Computed values

Crystal, Symmetry, Case, experiment, Functional, Remark, Result
TiMo3, Fm-3m, -, -, r2SCAN meta-GGA, -, density of states within about 0.2 eV of the Fermi level 0.782 states/eV per atom; mean Fermi velocity 5.700 10⁵ m/s
Zr6CuTe2, P-62m, -, -, DFT (PBEsol), -, density of states within about 0.2 eV of the Fermi level 0.562 states/eV per atom; shear modulus (Hill average) 61.22 GPa; Young's modulus (Hill average) 157.6 GPa; elastic constant C11 208.4 GPa; elastic constant C12 87.86 GPa; elastic constant C13 85.59 GPa
Ta2O5, Cmmm, "H substituting for O (site 3 of 3), 20% H", undoped Ta2O5 (phase not stated): band gap 3.9 eV, HSE06 hybrid DFT, -, calculated widest gap near the Fermi level 3.036 eV; calculated gap between filled and empty levels 0.000 eV
MgCu2SiS4, Pmn21, -, "band gap 3.2 eV (powder, UV/Vis/NIR diffuse reflectance)", DD-RSH-CAM, -, calculated widest gap near the Fermi level 3.795 eV; calculated gap between filled and empty levels 3.795 eV
TlIO4, I41/a, "(001) surface, 12.6 Å film", -, HSE06 hybrid DFT, -, electron affinity 4.46 eV
Co3NiCu3, R3m, "(11-20) surface, 6.2 Å film", -, DFT (PBEsol), -, magnetic moment 0.83 μB/atom
Ir3Si, I4/mcm, "(101) slab, d_slab = 4.4 Å", -, vdW-DF2, doubtful: it includes the strain energy of another functional's geometry, surface energy 1.71 J/m2
Zr2Ti2CuAg, Pm, -, -, vdW-DF-C09, -, density of states within about 0.4 eV of the Fermi level 0.861 states/eV per atom
BaMo2F8, Immm, "(010) surface, 4.2 Å film", -, r2SCAN meta-GGA, not the ground state, ionization potential 5.40 eV
InGa3N2As2, Cmm2, "O substituting for N, 1 in 8", -, r2SCAN meta-GGA, doubtful: a label or description may not fit the structure that was computed, mean distance from the doped site to its 4 nearest neighbours 2.373 Å
Cu2ZnGeS2Te2, C2, "Se substituting for S, 1 in 8", -, HSE06 hybrid DFT, -, calculated widest gap near the Fermi level 0.990 eV; calculated gap between filled and empty levels 0.990 eV
RuIrCu2Al8, P422, "neutral Ir vacancy, supercell size: 48 atoms", -, rSCAN, -, density of states within about 0.4 eV of the Fermi level 0.386 states/eV per atom